When orthorhombic intermetallic YIrAl2 (Cmcm) (compare: mixture) is calculated with LDA, the DFT-LDA atomic volume is 18.14 Å^3/atom and the LDA formation energy is -0.862 eV atom⁻¹.

We ran LDA on cubic radium zinc scandium oxide RaZn7Sc16O32 (P-43m) (compare: mixture) and found that its DFT-LDA atomic volume is 11.76 Å^3/atom and its LDA formation energy is -3.265 eV atom⁻¹.

When monoclinic Ti2NiCuBa4O12 (Cm) (compare: mixture) is calculated with LDA, the DFT-LDA atomic volume is 12.39 Å^3/atom, the LDA formation energy is -2.663 eV atom⁻¹ and the largest magnetic moment on any atom from DFT-LDA is 0.36 Bohr magnetons.

We ran LDA on monoclinic terbium lutetium bromide TbLuBr3 (C2/m) (compare: mixture) (remark: 4f levels left out) and found that its DFT-LDA atomic volume is 26.57 Å^3/atom and its LDA formation energy is -1.484 eV atom⁻¹.

We ran LDA on tetragonal intermetallic TaNi (P4/nmm) (compare: mixture) and found that its DFT-LDA atomic volume is 13.71 Å^3/atom and its LDA formation energy is -0.262 eV atom⁻¹.

When monoclinic vanadium sulfide V5S8 (C2/m) (compare: elements) is calculated with LDA, the DFT-LDA atomic volume is 14.94 Å^3/atom, the LDA formation energy is -1.097 eV atom⁻¹ and the largest magnetic moment on any atom from DFT-LDA is 1.01 Bohr magnetons.

We ran LDA on Zr2Ni2Sn (P4/mbm) (compare: mixture) and found that its DFT-LDA atomic volume is 16.25 Å^3/atom and its LDA formation energy is -0.637 eV atom⁻¹. In the lab, it shows a volume of 17.05 Å³/atom (diffraction).

We ran LDA on K2B3C13 (P6/mmm) (compare: mixture) and found that its DFT-LDA atomic volume is 12.82 Å^3/atom and its LDA formation energy is -0.068 eV atom⁻¹.

When AuInTe2 (I-42d) (compare: mixture) is calculated with LDA, the DFT-LDA atomic volume is 31.66 Å^3/atom and the LDA formation energy is -0.158 eV atom⁻¹.

When Zr5N6 (P-3m1) (compare: mixture) is calculated with LDA, the DFT-LDA atomic volume is 11.76 Å^3/atom and the LDA formation energy is -1.919 eV atom⁻¹.

When orthorhombic manganese tungsten nitride Mn3WN4 (Pmn2_1) (compare: mixture) is calculated with LDA, the DFT-LDA atomic volume is 9.36 Å^3/atom, the LDA formation energy is -0.508 eV atom⁻¹ and the largest magnetic moment on any atom from DFT-LDA is 0.00 Bohr magnetons.

When tetragonal Sc2Y2SrSi2S (P4/nmm) (compare: mixture) is calculated with LDA, the DFT-LDA atomic volume is 22.47 Å^3/atom, the LDA formation energy is -1.084 eV atom⁻¹ and the largest magnetic moment on any atom from DFT-LDA is 0.00 Bohr magnetons.

When hexagonal intermetallic Na3Pt (P6_3/mmc) (compare: elements) is calculated with LDA, the DFT-LDA atomic volume is 22.04 Å^3/atom and the LDA formation energy is -0.002 eV atom⁻¹.

When rhombohedral magnesium tungsten oxide Mg3WO6 (R-3) (compare: mixture) is calculated with LDA, the DFT-LDA atomic volume is 10.55 Å^3/atom and the LDA formation energy is -2.844 eV atom⁻¹.

When hexagonal cobalt manganese molybdenum nitride CoMn3MoN5 (P6_3mc) (compare: mixture) is calculated with LDA, the DFT-LDA atomic volume is 8.29 Å^3/atom, the LDA formation energy is -0.452 eV atom⁻¹ and the largest magnetic moment on any atom from DFT-LDA is 2.20 Bohr magnetons.

We ran LDA on monoclinic TiO (compare: structure) and found that its DFT-LDA atomic volume is 10.15 Å^3/atom, its LDA formation energy is -2.915 eV atom⁻¹ and its largest magnetic moment on any atom from DFT-LDA is 0.00 Bohr magnetons. Measurements on TiO (C2/m) find a volume of 10.80 Å³/atom (diffraction) and a formation enthalpy of -542.7 kJ/mol (monoclinic, 298 K).

We ran LDA on tetragonal copper vanadium oxide Cu3VO4 (I-42m) (compare: mixture) and found that its DFT-LDA atomic volume is 10.81 Å^3/atom and its LDA formation energy is -1.404 eV atom⁻¹.

We ran LDA on V6Ni16Si7 (Fm-3m) (compare: elements) and found that its DFT-LDA atomic volume is 10.92 Å^3/atom, its LDA formation energy is -0.530 eV atom⁻¹ and its largest magnetic moment on any atom from DFT-LDA is 0.19 Bohr magnetons.

We ran LDA on hexagonal lanthanum titanium antimonide La3TiSb5 (P6_3/mcm) (compare: elements) and found that its DFT-LDA atomic volume is 26.00 Å^3/atom and its LDA formation energy is -1.063 eV atom⁻¹.

We ran LDA on Cs3LaF6 (Ia-3) (compare: mixture) and found that its DFT-LDA atomic volume is 25.09 Å^3/atom and its LDA formation energy is -3.436 eV atom⁻¹.

We ran LDA on hexagonal tantalum sulfide TaS (P-6m2) (compare: mixture) and found that its DFT-LDA atomic volume is 14.73 Å^3/atom and its LDA formation energy is -0.924 eV atom⁻¹.

When rhombohedral lutetium indium hafnium nitride Lu15In4HfN20 (R3m) (compare: mixture) is calculated with LDA, the DFT-LDA atomic volume is 12.46 Å^3/atom and the LDA formation energy is -1.726 eV atom⁻¹.

When LaRuSi2 (Cmcm) (compare: structure) is calculated with LDA, the DFT-LDA atomic volume is 18.31 Å^3/atom and the LDA formation energy is -0.847 eV atom⁻¹.

When tetragonal hafnium cobalt boride HfCo2B2 (I4/mmm) (compare: mixture) is calculated with LDA, the DFT-LDA atomic volume is 9.65 Å^3/atom and the LDA formation energy is -0.785 eV atom⁻¹.

We ran LDA on Ta2Au6Al (C2/m) (compare: mixture) and found that its DFT-LDA atomic volume is 16.35 Å^3/atom and its LDA formation energy is -0.217 eV atom⁻¹.

We ran LDA on triclinic Cs11Sb3O13 (P1) (compare: mixture) and found that its DFT-LDA atomic volume is 25.30 Å^3/atom and its LDA formation energy is -1.694 eV atom⁻¹.

When Cs2PtGe2 (P-1) (compare: mixture) is calculated with LDA, the DFT-LDA atomic volume is 30.00 Å^3/atom and the LDA formation energy is -0.278 eV atom⁻¹.

We ran LDA on Mn2WSi (Fm-3m) (compare: mixture) and found that its DFT-LDA atomic volume is 11.53 Å^3/atom and its LDA formation energy is -0.322 eV atom⁻¹.

When cubic scandium cobalt ruthenium silicide ScCoRuSi (F-43m) (compare: mixture) is calculated with LDA, the DFT-LDA atomic volume is 12.63 Å^3/atom and the LDA formation energy is -0.734 eV atom⁻¹.

We ran LDA on triclinic SnAl2In6ZnN10 (P1) (compare: mixture) and found that its DFT-LDA atomic volume is 13.53 Å^3/atom and its LDA formation energy is -0.453 eV atom⁻¹.

We ran LDA on triclinic niobium tungsten oxide Nb4WO13 (P1) (compare: mixture) and found that its DFT-LDA atomic volume is 11.66 Å^3/atom and its LDA formation energy is -2.853 eV atom⁻¹.

When hexagonal iron cobalt arsenide FeCoAs (P-62m) (compare: mixture) is calculated with LDA, the DFT-LDA atomic volume is 11.50 Å^3/atom, the LDA formation energy is -0.156 eV atom⁻¹ and the largest magnetic moment on any atom from DFT-LDA is 1.89 Bohr magnetons.